Al3MoTi4 (space group I4/mmm, tetragonal) by SCAN (remark: doubtful: it includes the strain energy of another functional's geometry) => E_f -0.39 eV per atom
Zr2ScN3 (space group P-3m1, trigonal) by PET-OMat-S (machine-learned potential) => E_f -1.90 eV per atom
AuCuEr2 (space group Fm-3m, cubic) by DFT-PBEsol => mass per unit volume 11.74 g/cm³, average nearest-neighbour interatomic distance 3.012 Å, lattice constant a 6.957 Å, average nearest-neighbor distance at the 8-coordinate Er site 3.012 Å
PbSnBa2O6 (space group C2/m, monoclinic) by DFT-r2SCAN (remark: doubtful: the cell and its end members may not have kept one structure) => excess enthalpy over a mechanical mixture of Imma BaPbO3 and Imma BaSnO3 7.901 meV atom⁻¹
Al4In4P3As5 (space group Cm, monoclinic) by DFT-r2SCAN => lattice constant a 13.60 Å, length of lattice vector b 4.099 Å, cell length c 14.27 Å, mass per unit volume 4.386 g/cm³, average nearest-neighbour interatomic distance 2.469 Å, conventional-cell β 100.1 degrees
SrZnC2O6 (space group R-3) by BEEF-vdW (remark: without LO-TO splitting) => highest phonon wavenumber at q = 0 (without LO–TO splitting) 1365 cm-1
SnGe4C (space group I-4m2) by DFT-PBEsol => E_f 0.50 eV per atom
L12 InNi3, uniaxial strain ∥ [001]: +1.2% by MACE-MPA-0 (machine-learned potential) => minimum optical phonon frequency ω_min at the Γ point (imaginary modes negative) 113.3 cm-1
Sc4InGa (space group Amm2) by PET-MAD-S 1.6 (machine-learned potential) => ω_max(Γ) of the simulation cell 251.1 cm-1
NiScLiSi (space group F-43m, cubic), biaxial ε∥ = +2.4%, (001) plane by DFT-PBEsol (remark: without LO-TO splitting) => highest phonon wavenumber at q = 0 (without LO–TO splitting) 451 cm-1
BaAu2P4 (space group I4/mmm) by DFT-r2SCAN => V/N 21.7 Å3/atom; vs measured: BaAu2P4 (Fddd): volume = 22.54 Å³/atom (293 K, diffraction)
AlSeH (space group P1, triclinic), lattice fixed to that of GaSeH by r²SCAN+D3(BJ) => minimum optical phonon frequency ω_min at the Γ point (imaginary modes negative) 64.53 cm-1
SrBaF2 (space group R-3m, rhombohedral), biaxial ε∥ = +3%, (0001) plane by DFT-r2SCAN => V/N 29.5 Å3/atom
Mg2SeTe (space group P4/mmm, tetragonal) by DFT-PBEsol => single-crystal elastic constant C33 112.0 GPa, single-crystal elastic constant C44 34.37 GPa, νH 0.229, longitudinal acoustic velocity (polycrystalline average) 4.798 km s⁻¹, transverse sound velocity vt of the polycrystalline aggregate 2.846 km s⁻¹, θD^el 329.4 K
LaCaS2 (space group P4/mmm, tetragonal) by LAK => V/N 25.2 Å3/atom
InAgAt4 (space group I-4, tetragonal) by PET-MAD-S 1.6 (machine-learned potential) => K0 10 GPa
YVN2 (space group P63/mmc) by DFT-HSE06 (remark: doubtful: the gap is so narrow that the bands may be inverted) => CBM effective mass 0.33 m_e
ZnMg3S4 (space group P-43m, cubic) by DFT-PBEsol => V/N 21.7 Å3/atom
Sn4SSeTe2 (space group R-3m, rhombohedral), pressure: 6 GPa by DFT-PBEsol => V/N 25.3 Å3/atom
CoRh3 (space group Pm-3m, cubic) by PET-OMat-S (machine-learned potential) (remark: without LO-TO splitting) => highest phonon wavenumber at q = 0 (without LO–TO splitting) 210 cm-1
Hf3AgGa2 (space group P4/mmm) by optPBE-vdW => single-crystal elastic constant C33 170.5 GPa, single-crystal elastic constant C44 71.94 GPa, νH 0.314, longitudinal acoustic velocity (polycrystalline average) 3.891 km s⁻¹, transverse sound velocity vt of the polycrystalline aggregate 2.027 km s⁻¹, θD^el 253.8 K
BiYO2F2 (space group P-4m2, tetragonal) by DFT-HSE06 (remark: doubtful: it includes the strain energy of another functional's geometry) => E_f -2.86 eV per atom
CdGePAs (space group R3m, rhombohedral) by PET-OMAD-S (machine-learned potential) (remark: without LO-TO splitting) => highest phonon wavenumber at q = 0 (without LO–TO splitting) 372 cm-1
TaNb2Pd6Al3 (space group Cmmm) by SCAN (remark: doubtful: it includes the strain energy of another functional's geometry) => E_f -0.71 eV per atom